crystal	space group	case	theory	remark	result	measured
In2B3N3P2	Cm	at 5 GPa	PET-OMat-S (machine-learned potential)	-	volume 11.5 Å3/atom	-
Si7C3	R3m	biaxially strained by +1.5% in the (0001) plane	GFN1-xTB (tight binding)	-	density of states within about 0.2 eV of the Fermi energy 0.094 states/eV per atom; E_strain 4.855 meV atom⁻¹; average in-plane stress (tensile positive) 3.482 GPa	-
Ba2SrPbO	P4/mmm	ε_biax = +3.6% in the (001) plane, all other strains zero	DFT-PBE	-	theoretical band gap 0.00 eV	-
HfWO4	Pc	-	DFT-r2SCAN	doubtful: it includes the strain energy of another functional's geometry	formation energy -2.78 eV per atom	-
Pb3Sb	Pm	-	PET-OMAD-S (machine-learned potential)	without LO-TO splitting	highest Γ-point phonon frequency 74 1/cm	-
CoPtNiSi6	P3m1	-	MACE-MPA-0 (machine-learned potential)	-	formation energy -0.41 eV per atom	-
ordered W0.5Mo0.5C	P63/mmc	biaxially strained by +1.5% in the (0001) plane	DFT-PBE	-	density of states within about 0.2 eV of the Fermi energy 0.315 states/eV per atom	-
2H-GaAs	-	biaxially strained by +2.4% in the (0001) plane	Tersoff (force field)	without LO-TO splitting	highest Γ-point phonon frequency 338 1/cm	GaAs (P63mc): highest zone-centre phonon = 267 cm⁻¹ (nanostructure, Raman scattering at room temperature)
stishovite (SiO2)	P42/mnm	-	revTPSS	-	conduction-band effective mass 0.41 m_e	SiO2 (amorphous): electron mass = 0.5 m_e (film, tunnelling effective mass, thermally grown thin oxide, Fowler-Nordheim tunnelling)
Zr2TiGeO8	Cm	at 10 GPa	DFT-r2SCAN	-	conduction-band effective mass 2.20 m_e	-
Ti3Se5S	-	sheet, +1% biaxial strain in its plane	GFN1-xTB (tight binding)	-	E_strain 0.898 meV atom⁻¹; average in-plane stress (tensile positive) 0.417 N/m	-
Mg3Au3GaSb	R3m	-	MACE-MPA-0 (machine-learned potential)	without LO-TO splitting	highest Γ-point phonon frequency 280 1/cm	-
ZrSiO4	P4/nbm	-	DFT (LDA)	doubtful	hole effective mass (harmonic mean over directions) 1.865 m_e	-
Bi5GaSe4Te5	P3m1	-	GFN1-xTB (tight binding)	-	volume 27.6 Å3/atom	-
Bi	P63/mmc	-	rSCAN	-	theoretical band gap 0.00 eV	Bi (phase not stated): band gap = 0.8 eV (monolayer, planar honeycomb bonded to SiC(0001), topologically nontrivial gap)
LiTaO3	Cmcm	-	DFT-PBEsol	-	lowest zone-centre optic mode frequency (negative when imaginary) 66.16 1/cm; mean electronic dielectric constant ε∞ 3.262	LiTaO3 (R3c): electronic permittivity = 4.75 (single crystal, at 500 nm, along c, square of index near 500 nm, not long-wavelength limit)
BiAsSe2Te	-	sheet, on the lattice of BiSbSe2Te	DFT-PBEsol	-	average nearest-neighbor distance 2.818 Å; geometric thickness (center to center of the outermost atoms) 6.784 Å; average As-site bond length (6 nearest neighbors) 2.838 Å	-
BeS2	Cccm	-	SCAN	-	theoretical band gap 1.49 eV	-
CsHgIBr2	P4/mmm	-	DFT-PBE	-	volume 39.5 Å3/atom	-
MgCd3S4	R3m	+2.4% uniaxial strain along [0001]	MACE-MPA-0 (machine-learned potential)	-	volume 25.8 Å3/atom	-
HgCd3S3Se	P3m1	-	PBEsol+SOC	doubtful: the gap is so narrow that the bands may be inverted	hole effective mass (harmonic mean over directions) 0.147 m_e	-
TaNbSe5	I4mm	-	DFT-PBEsol	-	volume 38.8 Å3/atom	-
SnMoSe4	P-6m2	-3% biaxial strain in the (0001) plane, other dimensions held	rev-vdW-DF2	-	theoretical band gap 0.00 eV	-
Ga3Al3As5Sb	P3m1	biaxially strained by +2% in the (0001) plane	DFT-PBEsol	-	lowest zone-centre optic mode frequency (negative when imaginary) 37.17 1/cm	-
Sr2GaMnO5F	Pmmm	+1.5% shear strain between [100] and [001]	PET-OMat-S (machine-learned potential)	not the ground state	E_strain 0.830 meV atom⁻¹; shear stress τ 1.474 GPa	-
AuCd	P-6m2	-	DFT-PBE	-	calculated density 13.05 g/cm^3; average nearest-neighbor distance 2.928 Å; lattice parameter a 3.145 Å; length of lattice vector c 4.593 Å; average Au-site bond length (12 nearest neighbors) 3.037 Å	AuCd (trigonal, P31m): density = 14.02 g/cm³ (298 K, X-ray density, X-ray diffraction)
AsF5	I4/m	ε_biax = +1.6% in the (001) plane, all other strains zero	DFT (LDA)	-	E_strain 0.544 meV atom⁻¹; average in-plane stress (tensile positive) 0.428 GPa	-
FePtNi2	P2/m	-	LDA (VWN)	-	magnetic moment per atom 1.11 μ_B/atom	-
CdZn5S4Se2	P3m1	-	DFT-PBE	doubtful	ε(0) 10.1	-
Cd5ZnS5Se	P3m1	at 1.5 GPa	DFT-PBE	-	volume 25.0 Å3/atom	-
NaBa4Bi3O	I4/mcm	+3% strain along the [001] axis, no transverse cell relaxation	DFT-PBEsol	doubtful: the gap is so narrow that the bands may be inverted	conduction-band effective mass 0.39 m_e	-
KAgF2	P-3m1	-	DFT (LDA)	without LO-TO splitting	highest Γ-point phonon frequency 307 1/cm	-